First-principles data

Q: What does GGA-PBEsol give for chalcopyrite AgGaS2 (space group I-42d) (at 2 GPa)?
A: The volume is 20.4 Å³/atom.
Experiment gives AgGaS2 (I-42d) at ambient pressure a volume of 21.15 Å³/atom (diffraction).

Task: estimate the MACE-MPA-0 (machine-learned potential) result for CdZnIn4O8 (space group F-43m) (-1% biaxial strain in the (110) plane).
Answer: volume 13.7 Å³/atom

Task: estimate the GFN1-xTB (tight binding) result for 4H-Si (space group No. 194).
Answer: volume 22.0 Å³/atom
As measured, Si (Fd-3m) has a volume of 20.02 Å³/atom (diffraction).

Q: What does LDA give for InS (space group No. 160)?
A: The volume is 24.9 Å³/atom.
When InS (Pnnm) is measured, the volume is 23.29 Å³/atom (diffraction).

Q: What does GGA-PBEsol give for CsZnF3 (space group Pm-3m)?
A: The volume is 14.8 Å³/atom.

Q: What does vdW-DF-cx give for TaNbN2 (space group P-6m2)?
A: The volume is 10.6 Å³/atom.

Q: What does r2SCAN+SOC give for Hf2CSi (space group No. 59) (pressure: 3 GPa)?
A: The volume is 15.3 Å³/atom.

Task: estimate the GGA-PBE result for Hf2TiVN4 (space group No. 10).
Answer: volume 10.6 Å³/atom

Q: What does PET-OMat-S (machine-learned potential) give for cubic perovskite BaRuO3 (pressure: 6 GPa)?
A: The volume is 12.8 Å³/atom.
Measurements on BaRuO3 (R-3m) at ambient pressure find a volume of 13.78 Å³/atom (diffraction).

Q: What does r²SCAN give for HfNi12Ga3 (space group No. 123) (remark: doubtful)?
A: The volume is 11.5 Å³/atom.

Q: What does GGA-PBEsol give for Zr5C2N3 (space group No. 12)?
A: The volume is 12.2 Å³/atom.

Task: estimate the AM05 result for CdCu3O4 (space group No. 156).
Answer: volume 12.3 Å³/atom

Q: What does rigid-ion Morse (force field) give for Ba2TiSnO6 (space group No. 38) (remark: doubtful)?
A: The volume is 13.4 Å³/atom.

Task: estimate the PBE+D3(BJ) result for AuAgO8Br2 (space group No. 160).
Answer: volume 26.1 Å³/atom

Task: estimate the LDA result for SnS2 (space group No. 194).
Answer: volume 20.6 Å³/atom

Task: estimate the GGA-PBEsol result for YScTa2O8 (space group No. 3).
Answer: volume 12.1 Å³/atom

Task: estimate the PET-OMat-S (machine-learned potential) result for Co4B3 (space group No. 15) (+1.5% [010] uniaxial strain).
Answer: volume 8.3 Å³/atom

Q: What does PET-OMat-S (machine-learned potential) give for cubic HfV2O7 (space group No. 205) (+0.8% biaxial strain parallel to (111))?
A: The volume is 18.2 Å³/atom.
Experimentally, unstrained HfV2O7 (Pa-3) has a volume of 16.77 Å³/atom (diffraction).

Q: What does GGA-PBE give for ordered In0.5Al0.5P0.5Sb0.5 (space group No. 25) (+1% biaxial strain parallel to (001))?
A: The volume is 28.1 Å³/atom.

Task: estimate the MACE-MPA-0 (machine-learned potential) result for TiSi3O8 (space group P3m1) (+1.2% uniaxial strain along [1-100]).
Answer: volume 18.2 Å³/atom

Task: estimate the PET-OMat-S (machine-learned potential) result for HfNiGe2Si2 (space group C2) (at 5 GPa).
Answer: volume 15.0 Å³/atom

Task: estimate the SevenNet-l3i5 (machine-learned potential) result for MoCo2NiSi8 (space group No. 160).
Answer: volume 13.5 Å³/atom

Task: estimate the GGA-PBE result for B2 AgCl.
Answer: volume 20.1 Å³/atom
When AgCl (Fm-3m) is measured, the volume is 21.33 Å³/atom (diffraction).

Q: What does RPBE give for CuAu-ordered GaAs0.5P0.5 (space group No. 115)?
A: The volume is 23.2 Å³/atom.